Calculated properties

Task: estimate the r²SCAN result for CaLaC (space group R3m).
Answer: atomic volume 28.2 A^3/atom

As measured, SrGeO3 (C2/c) has a volume of 15.91 Å³/atom (293 K, diffraction).
Q: What does HSE06 give for SrGeO3 (space group Pm-3m)?
A: The atomic volume is 10.9 A^3/atom.

Task: estimate the r2SCAN+rVV10 result for Ga4GeSb2S (space group I-42m).
Answer: atomic volume 25.1 A^3/atom

As measured, KNb3O8 (Cmcm) has a volume of 14.91 Å³/atom (diffraction).
Task: estimate the HSE06 result for KNb3O8 (space group P21/m).
Answer: atomic volume 15.5 A^3/atom

Task: estimate the r²SCAN result for MnPd2Cu5 (space group Pbam).
Answer: atomic volume 12.8 A^3/atom

Task: estimate the r2SCAN+rVV10 result for TmTaO4 (space group P2/c).
Answer: atomic volume 11.7 A^3/atom

Experiment gives Ba2CaC6O6N6 (R-3) a volume of 12.32 Å³/atom (153 K, diffraction).
Q: What does HSE06+D3 give for Ba2CaC6O6N6 (space group R-3)?
A: The atomic volume is 12.1 A^3/atom.

Q: What does r²SCAN give for Hf3ZnN (space group Cmcm)?
A: The atomic volume is 16.3 A^3/atom.

Task: estimate the r²SCAN result for MgCoZn (space group P-4m2).
Answer: atomic volume 14.6 A^3/atom

In the lab, Mo6Co7 (R-3m) shows a volume of 12.90 Å³/atom (diffraction).
Q: What does r²SCAN give for Mo6Co7 mu phase?
A: The atomic volume is 12.8 A^3/atom.

Task: estimate the r²SCAN result for Bi4Ru6O19 (space group R3) (no spin).
Answer: atomic volume 12.5 A^3/atom

Task: estimate the rev-vdW-DF2 result for SiTe (space group P-3m1).
Answer: atomic volume 27.9 A^3/atom